RbAsSe2 (C2/c): theory against experiment

Volume: calculated: r2SCAN+rVV10 32.93 Å³/atom | experiment: 32.94 Å³/atom (diffraction)